formula; space group; system; method; remark; volume [Å³ per atom]; lab value
Gd5In; #123; -; SevenNet-0 (machine-learned potential); -; 31; -
HfTi2Ru3; P4/mmm; -; PET-OMAD-S (machine-learned potential); -; 15; -
AgAuCuNbTe4; P222; -; PBEsol; -; 28; -
Mn2RhB2; Cmmm; -; HSE06; -; 11; -
RbAu3Si; #160; -; PBEsol; -; 23; -
CdHg2ZnTe2S2; Cm; -; HSE06; -; 29; -
ZnCdSe2; #156; superlattice, 3/3 stacking; PET-OMAD-S+D3(BJ) (machine-learned potential); -; 24; -
CoAl2; #63; -; LDA; -; 12; -
TeS2; #5; ε_biax = +2.4% in the (100) plane; PET-OMAD-S+D3(BJ) (machine-learned potential); doubtful: it relaxed to a cell whose proportions differ from the given one's by over 8%; 22; -
In3Ga2P4As; #44; ε_biax = -0.5% in the (001) plane; r2SCAN-L; -; 24; -
Ag5In; C2/m; -; HSE06; -; 18; -
auricupride (AuCu3); -; -; HISS; -; 13; volume = 13.08 Å³/atom (diffraction)